DFT results

At the r²SCAN level, ZnCu2Ge [Fm-3m] shows an average DOS within approximately ±0.2 eV of the Fermi level of 0.304 states/eV per atom and an avg. Fermi velocity vF of 8.867 10⁵ m/s. At the PBEsol level, Na [Im-3m] (+1% biaxial strain in the (110) plane, other dimensions held) shows an average DOS within approximately ±0.2 eV of the Fermi level of 0.463 states/eV per atom, an avg. Fermi velocity vF of 10.65 10⁵ m/s, a free-carrier plasma energy averaged over all directions of 5.965 eV, a product of resistivity and electron mean free path, averaged over directions of 14.20 10⁻¹⁶ Ω m², a strain energy of 0.368 meV per atom and an avg. in-plane stress (+ = tension) of 0.164 GPa. In experiments on unstrained Na (bcc, Im-3m), the plasma energy is 5.71 eV (optical). According to r²SCAN, NbTiMo2 [Cmmm] (lattice fixed to that of NbWMo2) has an average DOS within approximately ±0.2 eV of the Fermi level of 1.042 states/eV per atom, an avg. Fermi velocity vF of 3.945 10⁵ m/s, a free-carrier plasma energy averaged over all directions of 6.529 eV and a product of resistivity and electron mean free path, averaged over directions of 6.810 10⁻¹⁶ Ω m². According to PBE+SOC, HfZrCSi [P4/mmm] has an average DOS within approximately ±0.2 eV of the Fermi level of 0.182 states/eV per atom and an avg. Fermi velocity vF of 4.076 10⁵ m/s. At the PBEsol level, RuIrCuPt [P4mm] shows an average DOS within approximately ±0.2 eV of the Fermi level of 0.699 states/eV per atom, a Voigt–Reuss–Hill shear modulus of 148.5 GPa, a Hill Young's modulus EH of 378.5 GPa, an elastic tensor component C11 of 555.6 GPa, an elastic tensor component C12 of 127.3 GPa and an elastic tensor component C13 of 202.1 GPa. According to LDA, NbV [Pm-3m] has an average DOS within approximately ±0.2 eV of the Fermi level of 1.756 states/eV per atom, an avg. Fermi velocity vF of 4.133 10⁵ m/s, a free-carrier plasma energy averaged over all directions of 8.718 eV and a product of resistivity and electron mean free path, averaged over directions of 3.488 10⁻¹⁶ Ω m². According to LDA, Heusler ScNi2In has an average DOS within approximately ±0.2 eV of the Fermi level of 0.586 states/eV per atom and an avg. Fermi velocity vF of 5.016 10⁵ m/s. At the PW91 level, L12 Pt3Sn shows an average DOS within approximately ±0.2 eV of the Fermi level of 0.291 states/eV per atom and an avg. Fermi velocity vF of 3.164 10⁵ m/s. According to PBEsol, SrAlGe [P-6m2] has an average DOS within approximately ±0.2 eV of the Fermi level of 0.408 states/eV per atom, an avg. Fermi velocity vF of 5.990 10⁵ m/s, a free-carrier plasma energy averaged over all directions of 4.092 eV, a ħω_p,ab of 4.410 eV, a ħω_p,c of 3.369 eV and a product of resistivity and electron mean free path, averaged over directions of 18.55 10⁻¹⁶ Ω m². According to PBEsol, NbMoN2 [Pmm2] has an average DOS within approximately ±0.2 eV of the Fermi level of 0.385 states/eV per atom, an avg. Fermi velocity vF of 4.680 10⁵ m/s, a Voigt–Reuss–Hill shear modulus of 208.5 GPa, a Hill Young's modulus EH of 523.9 GPa, a free-carrier plasma energy averaged over all directions of 4.990 eV and a product of resistivity and electron mean free path, averaged over directions of 10.58 10⁻¹⁶ Ω m². According to PBEsol, SnS [P42/mmc] has an average DOS within approximately ±0.2 eV of the Fermi level of 0.504 states/eV per atom and an avg. Fermi velocity vF of 4.718 10⁵ m/s. At the PBE level, Mo2CSi [P-6m2] shows an average DOS within approximately ±0.2 eV of the Fermi level of 0.395 states/eV per atom and an avg. Fermi velocity vF of 4.115 10⁵ m/s. At the PBE level, AlB2-type yttrium diboride shows an average DOS within approximately ±0.2 eV of the Fermi level of 0.323 states/eV per atom and an avg. Fermi velocity vF of 6.044 10⁵ m/s. At the r2SCAN+D3(BJ) level, Hf3CN2 [P-3m1] shows an average DOS within approximately ±0.2 eV of the Fermi level of 0.248 states/eV per atom. At the PBE level, AlWMoNi [F-43m] shows an average DOS within approximately ±0.2 eV of the Fermi level of 0.840 states/eV per atom and an avg. Fermi velocity vF of 3.065 10⁵ m/s. At the PBE level, TaMoN [P3m1] shows an average DOS within approximately ±0.2 eV of the Fermi level of 0.612 states/eV per atom and an avg. Fermi velocity vF of 5.552 10⁵ m/s. According to r²SCAN, NaTiSe2 [R-3m] has an average DOS within approximately ±0.2 eV of the Fermi level of 0.316 states/eV per atom, an avg. Fermi velocity vF of 2.396 10⁵ m/s, a spin polarization near the Fermi level of 85.81 % and a largest local spin magnetic moment μ_spin of 0.811 μB. According to PBEsol, Ti2AlN [P63/mmc] (at 15 GPa) has an average DOS within approximately ±0.2 eV of the Fermi level of 0.426 states/eV per atom. At the r²SCAN level, Ni2AgSi [Fm-3m] shows an average DOS within approximately ±0.2 eV of the Fermi level of 0.511 states/eV per atom and an avg. Fermi velocity vF of 6.486 10⁵ m/s. At the LDA level, Pt (platinum) [Fm-3m] (-2.4% [110] uniaxial strain) shows an average DOS within approximately ±0.2 eV of the Fermi level of 1.708 states/eV per atom, an avg. Fermi velocity vF of 4.478 10⁵ m/s, a free-carrier plasma energy averaged over all directions of 9.133 eV, a product of resistivity and electron mean free path, averaged over directions of 3.437 10⁻¹⁶ Ω m², a strain energy of 6.135 meV per atom and a uniaxial stress σ (positive in tension) of -6.697 GPa. When unstrained Pt (Fm-3m) is measured, the plasma energy is 5.15 eV (Drude fit by eye to infrared optical constants). According to LDA, Ti2CO [R-3m] (lattice fixed to that of Ti2CN) has an average DOS within approximately ±0.2 eV of the Fermi level of 0.387 states/eV per atom and an avg. Fermi velocity vF of 5.310 10⁵ m/s. According to PBEsol, MgCNi3 [Pm-3m] has an average DOS within approximately ±0.2 eV of the Fermi level of 0.863 states/eV per atom, a free-carrier plasma energy averaged over all directions of 3.365 eV and a product of resistivity and electron mean free path, averaged over directions of 11.12 10⁻¹⁶ Ω m². In experiments on it, the plasma energy is 2.11 eV (polycrystal, 300 K, Drude-Lorentz fit to infrared conductivity). At the PBE+SOC level, Ti2Cd [I4/mmm] shows an average DOS within approximately ±0.2 eV of the Fermi level of 0.631 states/eV per atom and an avg. Fermi velocity vF of 2.843 10⁵ m/s. At the PBE level, δ-TiCu [P4/mmm] shows an average DOS within approximately ±0.2 eV of the Fermi level of 1.331 states/eV per atom and an avg. Fermi velocity vF of 3.647 10⁵ m/s.